Calculated properties

According to r²SCAN+U, V5MgO10 (P1) has a largest atomic magnetic moment of 1.46 Bohr magnetons, a magnetization of 0.47 T and a ferromagnetic stabilization energy relative to the lowest competing magnetic order of 3 meV per magnetic atom. According to DFT-r2SCAN, Al4Ce3Si6 (P-3m1) (remark: the magnetic order is undecided) has a largest atomic magnetic moment of 1.00 Bohr magnetons, a magnetization of 0.13 T, an abs(P(EF)) of 21 % and a ferromagnetic stabilization energy relative to the lowest competing magnetic order of 1 meV per magnetic atom. At the r²SCAN+U level, KV3O7 (C2/m) (remark: the magnetic order is undecided) shows a largest atomic magnetic moment of 0.71 Bohr magnetons, a magnetization of 0.16 T and a ferromagnetic stabilization energy relative to the lowest competing magnetic order of 0.0 meV per magnetic atom. At the DFT-r2SCAN level, TaGd3O7 (Cmcm) (remark: the magnetic order is undecided) shows a largest atomic magnetic moment of 6.88 Bohr magnetons, a magnetization of 0.55 T and a ferromagnetic stabilization energy relative to the lowest competing magnetic order of -3 meV per magnetic atom. According to DFT-r2SCAN, CaLaCrTiO6 (Pc) has a largest atomic magnetic moment of 2.33 Bohr magnetons, a magnetization of 0.00 T and a ferromagnetic stabilization energy relative to the lowest competing magnetic order of -18 meV per magnetic atom. At the DFT-r2SCAN level, FeCo6 (C2/m) shows a largest atomic magnetic moment of 2.96 Bohr magnetons, a magnetization of 2.15 T, an abs(P(EF)) of 69 % and a ferromagnetic stabilization energy relative to the lowest competing magnetic order of 174 meV per magnetic atom. According to DFT-HSE06, SrAg2MnV2O8 (C2/c) has a largest atomic magnetic moment of 4.21 Bohr magnetons and a magnetization of 0.30 T. At the DFT-r2SCAN level, A-site-ordered perovskite Mn4Cu3BiO12 shows a largest atomic magnetic moment of 2.73 Bohr magnetons, a magnetization of 0.60 T and an abs(P(EF)) of 100 %. At the DFT-r2SCAN level, Ruddlesden-Popper Fe3Sr4O10 (remark: the magnetic order is undecided) shows a largest atomic magnetic moment of 3.28 Bohr magnetons, a magnetization of 0.67 T, an abs(P(EF)) of 41 % and a ferromagnetic stabilization energy relative to the lowest competing magnetic order of 1 meV per magnetic atom. According to DFT-r2SCAN, four-layer hexagonal RuBaO3 has a largest atomic magnetic moment of 0.94 Bohr magnetons, a magnetization of 0.00 T, an abs(P(EF)) of 0.00 % and a ferromagnetic stabilization energy relative to the lowest competing magnetic order of -9 meV per magnetic atom. Measurements on RuBaO3 (3C cubic perovskite, Pm-3m) find a saturation moment per atom of 0.16 μB. At the DFT-r2SCAN level, Ga2CeH2 (P-3m1) (remark: the magnetic order is undecided) shows a largest atomic magnetic moment of 0.96 Bohr magnetons, a magnetization of 0.00 T, an abs(P(EF)) of 0.00 % and a ferromagnetic stabilization energy relative to the lowest competing magnetic order of -1 meV per magnetic atom. At the DFT-r2SCAN level, Ga3Co3Ge (R-3m) shows a largest atomic magnetic moment of 0.60 Bohr magnetons, a magnetization of 0.21 T, an abs(P(EF)) of 22 % and a ferromagnetic stabilization energy relative to the lowest competing magnetic order of 12 meV per magnetic atom. At the DFT-r2SCAN level, VLaGe3 (P63/mmc) shows a largest atomic magnetic moment of 1.59 Bohr magnetons, a magnetization of 0.00 T, an abs(P(EF)) of 0.00 % and a ferromagnetic stabilization energy relative to the lowest competing magnetic order of -140 meV per magnetic atom. At the DFT-r2SCAN level, Ga4AuPd3Eu2 (P4mm) (remark: the magnetic order is undecided) shows a largest atomic magnetic moment of 6.82 Bohr magnetons, a magnetization of 0.00 T, an abs(P(EF)) of 0.00 % and a ferromagnetic stabilization energy relative to the lowest competing magnetic order of -2 meV per magnetic atom. According to DFT-r2SCAN, Ni5Co (P4/mmm) has a largest atomic magnetic moment of 2.00 Bohr magnetons, a magnetization of 1.01 T, an abs(P(EF)) of 73 % and a ferromagnetic stabilization energy relative to the lowest competing magnetic order of 25 meV per magnetic atom. According to DFT-r2SCAN, V4GaSnC2 (P-6m2) (remark: the magnetic order is undecided) has a largest atomic magnetic moment of 0.27 Bohr magnetons, a magnetization of 0.00 T, an abs(P(EF)) of 0.00 % and a ferromagnetic stabilization energy relative to the lowest competing magnetic order of -1 meV per magnetic atom. At the r²SCAN+U level, CrTmF6 (Fm-3m) (remark: 4f moments left out) shows a largest atomic magnetic moment of 2.41 Bohr magnetons, a magnetization of 0.00 T and a ferromagnetic stabilization energy relative to the lowest competing magnetic order of -1 meV per magnetic atom. According to DFT-r2SCAN, Ti4GeSb2 (I4/mcm) (remark: the magnetic order is undecided) has a largest atomic magnetic moment of 0.40 Bohr magnetons, a magnetization of 0.00 T, an abs(P(EF)) of 0.00 % and a ferromagnetic stabilization energy relative to the lowest competing magnetic order of -4 meV per magnetic atom. At the r²SCAN+U level, CrF3 (R-3c) shows a largest atomic magnetic moment of 2.40 Bohr magnetons, a magnetization of 0.00 T and a ferromagnetic stabilization energy relative to the lowest competing magnetic order of -7 meV per magnetic atom. In the lab, it shows an ordered moment of 3 μB (rhombohedral VF3 type, for Cr, neutron diffraction). At the r²SCAN+U level, Mg2MnF6 (P-31m) (remark: the magnetic order is undecided) shows a largest atomic magnetic moment of 4.32 Bohr magnetons, a magnetization of 0.00 T and a ferromagnetic stabilization energy relative to the lowest competing magnetic order of 0.0 meV per magnetic atom. According to DFT-r2SCAN, TiFeAs (P-62m) has a largest atomic magnetic moment of 2.19 Bohr magnetons, a magnetization of 0.00 T, an abs(P(EF)) of 0.00 % and a ferromagnetic stabilization energy relative to the lowest competing magnetic order of -85 meV per magnetic atom. According to DFT-r2SCAN, MnEr6Te2 (P-62m) (remark: 4f moments left out) has a largest atomic magnetic moment of 3.38 Bohr magnetons, a magnetization of 0.05 T, an abs(P(EF)) of 23 % and a ferromagnetic stabilization energy relative to the lowest competing magnetic order of 42 meV per magnetic atom. At the DFT-r2SCAN level, W6Ti7O30 (P3) (remark: the magnetic order is undecided) shows a largest atomic magnetic moment of 0.40 Bohr magnetons, a magnetization of 0.04 T, an abs(P(EF)) of 31 % and a ferromagnetic stabilization energy relative to the lowest competing magnetic order of 0.0 meV per magnetic atom. According to DFT-r2SCAN, Bi2AlTi4 (I4/mcm) has a largest atomic magnetic moment of 0.73 Bohr magnetons, a magnetization of 0.31 T, an abs(P(EF)) of 18 % and a ferromagnetic stabilization energy relative to the lowest competing magnetic order of 8 meV per magnetic atom. At the DFT-r2SCAN level, Ni7Co4Fe (P-1) shows a largest atomic magnetic moment of 3.06 Bohr magnetons, a magnetization of 1.39 T, an abs(P(EF)) of 66 % and a ferromagnetic stabilization energy relative to the lowest competing magnetic order of 78 meV per magnetic atom. According to DFT-r2SCAN, Tl3Eu (P63/mmc) has a largest atomic magnetic moment of 6.91 Bohr magnetons, a magnetization of 0.00 T, an abs(P(EF)) of 0.00 % and a ferromagnetic stabilization energy relative to the lowest competing magnetic order of -13 meV per magnetic atom. At the r²SCAN+U level, AlNi3LiO5 (Cm) shows a largest atomic magnetic moment of 1.66 Bohr magnetons, a magnetization of 0.00 T and a ferromagnetic stabilization energy relative to the lowest competing magnetic order of -64 meV per magnetic atom. According to DFT-r2SCAN, FeCrP (Pnma) has a largest atomic magnetic moment of 2.64 Bohr magnetons, a magnetization of 0.00 T and a ferromagnetic stabilization energy relative to the lowest competing magnetic order of -295 meV per magnetic atom. At the DFT-r2SCAN level, YCo2H6 (P6/mmm) shows a largest atomic magnetic moment of 1.29 Bohr magnetons, a magnetization of 0.00 T, an abs(P(EF)) of 0.00 % and a ferromagnetic stabilization energy relative to the lowest competing magnetic order of -18 meV per magnetic atom. According to r²SCAN+U, CoAgF5 (C2/c) has a largest atomic magnetic moment of 3.05 Bohr magnetons, a magnetization of 0.00 T and a ferromagnetic stabilization energy relative to the lowest competing magnetic order of -120 meV per magnetic atom. At the r²SCAN+U level, Fe2Ba3O6 (I4/mmm) shows a largest atomic magnetic moment of 3.72 Bohr magnetons, a magnetization of 0.00 T and a ferromagnetic stabilization energy relative to the lowest competing magnetic order of -168 meV per magnetic atom. According to DFT-r2SCAN, CoNa2Se2 (Ibam) has a largest atomic magnetic moment of 2.23 Bohr magnetons and a magnetization of 0.00 T.